First-principles data

Calculations on FeLi3 (No. 221) with optB88-vdW yield a mean density of states in a window of roughly ±0.2 eV centred on E_F of 1.354 states/eV per atom, an average electron speed at the Fermi level of 1.847 10⁵ m/s, a spin polarization around the Fermi energy of -72.27 % and a maximum site-projected spin moment of 2.866 Bohr magnetons.
With PBEsol, we obtain for pyrochlore Cd2Ta2O7 an average electron effective mass of 0.30 m_e.
Calculations on an isolated sheet of SnZnTe2 (strained +1.5% along both in-plane axes) with HSE06@PBE yield a calculated bandgap of 1.63 eV.
Calculations on SiGe5N8 (Pm) (-3% biaxial strain in the (010) plane, other dimensions held) with PBEsol yield an average electron effective mass of 0.33 m_e.
Calculations on TiTaC2 (No. 25) with PBEsol yield a ρ of 9.533 g/cm³, a mean distance to the closest neighbouring atom of 2.222 Å, a cell length a of 2.794 Å, a unit-cell parameter b of 3.016 Å, a lattice parameter c of 5.225 Å and a mean C-site bond distance (CN = 12) of 2.584 Å.
In the lab, unstrained ZrN (Fm-3m) shows a volume of 11.99 Å³/atom (diffraction). Calculations on rock-salt ZrN (Fm-3m) (+2.4% biaxial strain in the (001) plane) with WC yield a mean atomic volume of 12.4 Å^3/atom.
With PBEsol, we obtain for Mn3Co3Sn2 (No. 99) (uniaxially strained by +2.25% along [100]) (remark: not the ground state) a magnetic moment of 1.35 Bohr magnetons per atom.
Calculations on In2GaSb3 (No. 119) with PET-OMat-S (machine-learned potential) yield a G_H of 19.42 GPa, an E_VRH of 49.61 GPa, a C11 of 66.57 GPa, a C12 of 15.52 GPa, a C13 of 29.03 GPa and a C33 of 54.08 GPa.
With AM05, we obtain for HfSiC2 (No. 156) (uniaxially strained by +2% along [0001]) a mean atomic volume of 13.0 Å^3/atom.
Measurements on SiC (F-43m) find a smallest direct gap of 6.0 eV (cubic, 300 K). With PBE, we obtain for 3C-SiC (F-43m) a calculated min. direct gap of 4.527 eV.
Calculations on Si8C3Ge5 (No. 8) (under biaxial strain of -1.2% in the (001) plane) with PBE+D3(BJ) yield a mean density of states in a window of roughly ±0.4 eV centred on E_F of 0.166 states/eV per atom.
Calculations on ScPb2TaO6 (No. 123) (relaxed from Pmmm) with WC yield a calculated bandgap of 1.89 eV.
With CHGNet 0.3.0 (machine-learned potential), we obtain for Li2PbMgP2O8 (No. 147) a mean atomic volume of 11.2 Å^3/atom.
As measured, ZnSe (F-43m) has a formation enthalpy of -163.2 kJ/mol (298 K). With PET-OMAD-S+D3(BJ) (machine-learned potential), we obtain for ZnSe (No. 194) a formation enthalpy of -0.39 eV atom⁻¹.
With PBEsol, we obtain for ordered TaAs0.5P0.5 (No. 44) (under biaxial strain of -0.8% in the (100) plane) a longest Ta bond length in the first coordination shell of 2.584 Å and an out-of-plane strain ε_⊥ for the (100) orientation of 0.702 %.
With r2SCAN, we obtain for ScGe2TaO6 (No. 225) (1.5 GPa) an average electron effective mass of 0.30 m_e.
With HSE06@PBE, we obtain for ordered AlTe0.5Se0.25S0.25 (No. 156) a calculated min. direct gap of 1.911 eV.
Calculations on an isolated sheet of WSe2 (strained +4% along both in-plane axes) with PBE yield a lowest zone-center optical phonon frequency (negative if imaginary) of 162.4 cm^-1.
Calculations on Pb2SnZrO6 (No. 123) with SevenNet-0 (machine-learned potential) yield a mean atomic volume of 14.5 Å^3/atom.
With GFN1-xTB (tight binding), we obtain for ordered W0.5Mo0.5Se2 (No. 187) (uniaxially strained by -1.5% along [0001]) a strain-induced change in total energy of 1.133 meV/atom and a uniaxial stress (tension positive) of -1.306 GPa.
As measured, Sr2In2O5 (Ima2) has a = 15.84, b = 6.049, c = 5.81 Å (diffraction, on the paper's own axes). Calculations on brownmillerite Sr2In2O5 (Ima2) (-0.8% uniaxial strain along [100]) with r2SCAN yield a cell length a of 15.76 Å, a unit-cell parameter b of 6.098 Å, a lattice parameter c of 5.860 Å, a ρ of 5.718 g/cm³, a mean distance to the closest neighbouring atom of 2.168 Å and a shortest center-to-vertex distance in the Sr coordination polyhedron of 2.481 Å.
With HSE06@PBE, we obtain for a sheet of In2TeSe a calculated min. direct gap of 1.776 eV.
In the lab, Ca2Sb (I4/mmm) shows a = 4.67 Å (X-ray diffraction). In the lab, Ca2Sb (I4mm) shows a density of 3.65 g/cm³ (single crystal). With PBEsol, we obtain for Ca2Sb (No. 139) a cell length a of 4.708 Å, a lattice parameter c of 16.58 Å, a ρ of 3.650 g/cm³ and a mean distance to the closest neighbouring atom of 3.173 Å.
With WC+U, we obtain for MnSbS2Br (No. 12) (AFM, alternating (001) planes) a magnetic moment of 0.00 Bohr magnetons per atom.